Simulation summary

Crystal; Symmetry; Case; Functional; Remark; Result; measured
Ba2AgGa4Ge3; P-4m2; neutral native gallium interstitial (Ga_i), 30-atom cell, from the pure elements; HSE06; doubtful: it includes the strain energy of another functional's geometry; formation energy 1.40 eV; -
Cs3RbKNaAs2; P3m1; -; PBEsol; -; volume 39.8 Å³ per atom; -
Ag5Pb2O6; P-31m; neutral silver vacancy defect (VAg) (6-fold site), 26-atom cell; TPSS; -; density of states within about 0.4 eV of the Fermi level 0.077 states/eV per atom; -
ZrTa5Al2C4; P-3m1; -; PBEsol; -; density of states within about 0.4 eV of the Fermi level 0.256 states/eV per atom; -
Hf2Si; I4/mcm; palladium substitutional on silicon (PdSi), 25% Pd; r2SCAN; -; density of states within about 0.4 eV of the Fermi level 0.648 states/eV per atom; -
SnZnGe2O6(001) surface; C2/c; 10.6 Å film; rev-vdW-DF2; -; electron affinity 3.64 eV; -
ZnGaInO4; R3m, no. 160; Er-on-In substitution, substitution level 1/4; r²SCAN0; -; "theoretical gap between filled and empty levels 4.329 eV; net spin moment of the cell 3 μB; largest spin moment on one atom 2.943 μB"; -
YScIr; Pnma; (010) surface, 12.7 Å film; PBEsol; -; surface energy 1.31 J/m²; -
Pd3Bi(100) surface; Pmma; 21.1 Å film; AM05; -; work function 4.45 eV; -
Ga3AlSbAs3; Amm2; -; LDA; doubtful: it includes the strain energy of another functional's geometry; energy of mixing from Ga3AlSb4 and Ga3AlAs4 in the Amm2 structure 41.01 meV/atom; -
CaY2Cu; P4/mmm; -; HSE06; doubtful: it includes the strain energy of another functional's geometry; formation energy -0.07 eV per atom; -
Ag2GeS3; Cc; Cd substituting for Ag (site 1 of 2), 1 in 12; AM05; -; "theoretical widest gap near the Fermi level 0.300 eV; theoretical gap between filled and empty levels 0.000 eV"; undoped Ag2GeS3 (Cmc21): band gap = 1.98 eV (optical absorption edge)
Cs3AuO; P63/mmc; neutral native oxygen interstitial (O_i), 30-atom cell, from the pure elements; SevenNet-0 (machine-learned potential); -; formation energy -0.79 eV; -
InGa3Te3S; P3m1; -; HSE06+D3(BJ); -; "theoretical widest gap near the Fermi level 1.255 eV; theoretical gap between filled and empty levels 1.255 eV"; -
V4CrCo; P4/mmm; -; PET-OMat-S (machine-learned potential); without LO-TO splitting; highest zone-center phonon frequency 316 cm⁻¹; -
CsLiTeCl6; P312; -; PBEsol; -; "lattice constant a 6.593 Å; lattice constant c 7.681 Å; density 2.758 g/cm³; mean distance to the nearest neighbour 2.640 Å; mean distance from Cl to its 2 nearest neighbours 2.548 Å"; -